First-principles data

W2Cr in Cmcm by MS-PBEl => calculated band-gap energy 0.00 eV
La3Li3Bi3Sb in Cc by hybrid DFT (HSE06) => calculated band-gap energy 0.67 eV
CuMo5Nb6 in Immm by BEEF-vdW => calculated band-gap energy 0.00 eV
purple plague (AuAl2), (311) slab, approximately 13 Å thick by HISS+SOC => calculated band-gap energy 0.00 eV
SrMgZn2Ge2 in P-3m1 by HSE12s => calculated band-gap energy 0.00 eV
(101)-oriented RhSn2 surface in I4/mcm, 4.2 Å thick film by HISS => calculated band-gap energy 0.00 eV; vs experimental value: bulk RhSn2 (C16, I4/mcm): band gap 0 eV (a metal, no gap)
CrFe3Sb4 in P-3m1, (10-10) surface, 10.2 Å film by HSEsol => calculated band-gap energy 0.00 eV
Bi4O3S3 in Cc by DD-RSH-CAM => calculated band-gap energy 2.03 eV
La2Cu2O5 in Pbam, (100) surface, 5.4 Å film by hybrid DFT (HSE06) => calculated band-gap energy 0.00 eV
As4Ba3Ca3P2 in R32 by DFT (PBEsol) => calculated band-gap energy 0.00 eV
Mn2Pd3 in I4/mmm, (101) surface, 9.0 Å film by hybrid DFT (HSE06) (remark: not the ground state) => calculated band-gap energy 0.00 eV
lithium zirconate (Li2ZrO3) in Cmmm by SCAN => calculated band-gap energy 4.08 eV; vs experimental value: Li2ZrO3 (C2/c): smallest direct gap 5.5 eV (powder, UV-vis diffuse reflectance)